Simulation summary

Calculations on tetragonal SnZrSi2O8 (space group I-4, tetragonal) (1:1 superlattice) with AM05 yield a ΔH_f of -2.64 eV/atom.
With LDA, we obtain for inverse Heusler Mn2CoGe (space group F-43m) (remark: doubtful) a magnetic moment of 0.75 μB per atom. Measurements on Mn2CoGe (F-43m) find a saturation moment per atom of 0.7475 μB (polycrystal, 5 K, SQUID).
With PBEsol, we obtain for monoclinic TiGeO4 (space group P21, monoclinic) (4:4 superlattice) a mean atomic volume of 17.7 Å^3/atom.
Calculations on a 2D sheet of NiO2 (nickel dioxide) with r2SCAN+D3(BJ) yield an EA of 6.91 eV.
With r2SCAN, we obtain for orthorhombic PbInCu10 (space group Pmmm, orthorhombic) a mean atomic volume of 13.4 Å^3/atom.
Calculations on monoclinic AgLi3H4Se4 (space group P2, monoclinic) with LMBJ yield a hole effective mass (harmonic mean over directions) of 1.074 m0.
Calculations on rhombohedral VGeO2 (space group R-3m, rhombohedral) with r2SCAN yield an electronic density of states near the Fermi level (within about 0.4 eV) of 0.491 states/eV per atom, a spin polarization around the Fermi energy of 80.23 % and a largest local magnetic moment (spin contribution) of 1.737 μB.
With LDA+U, we obtain for hexagonal CdMnCs2Br6 (space group P-6m2, hexagonal) (2:2 superlattice) (remark: not the ground state) a VRH shear modulus G of 5.53 GPa, a Young's modulus E in the Hill approximation of 15.24 GPa, a largest local magnetic moment (spin contribution) of 4.602 μB and a polycrystalline Poisson's ratio ν (Hill average) of 0.377.
With LDA, we obtain for rock-salt cadmium telluride (space group Fm-3m, cubic) a reflectivity R(λ = 589 nm) of 44.61 %, a n at 589 nm of 4.810, an absorption index k at 589 nm of 0.989, a n at 193 nm of 1.649 and an absorption index k at 193 nm of 1.599. As measured, CdTe (F-43m) has a refractive index of 2.67 (below the gap).
With LAK, we obtain for tetragonal SnGeSi2C2 (space group I-4m2, tetragonal) (1:1 superlattice) an electronic density of states near the Fermi level (within about 0.4 eV) of 0.233 states/eV per atom.
With HSE06, we obtain for monoclinic Pd4La2Sb2AsP (space group P21/m, monoclinic) (2:2 superlattice) a ΔH_f of -1.14 eV/atom.
Calculations on orthorhombic AlPdY2 (space group Amm2, orthorhombic) with r2SCAN yield a mean atomic volume of 23.7 Å^3/atom.
With HSE06+D3, we obtain for a 2D sheet of GaTeSiAs a length of lattice vector a of 3.848 angstrom, an average distance from each atom to its closest neighbor of 2.454 angstrom and a z_max − z_min of the atomic positions of 4.761 angstrom.
Calculations on tetragonal W2TiTa (space group P4/mmm, tetragonal) (1:1 superlattice) with PBEsol yield a ΔH_f of -0.01 eV/atom.
With r2SCAN+D3(BJ), we obtain for trigonal InAlGa2Se2S2 (space group P3m1, trigonal) (1:1 superlattice) (remark: doubtful) an average electron effective mass of 0.47 m0.
Calculations on tetragonal WZr2Si2 (space group P4/mbm, tetragonal) with r2SCAN yield a ΔH_f of -0.78 eV/atom.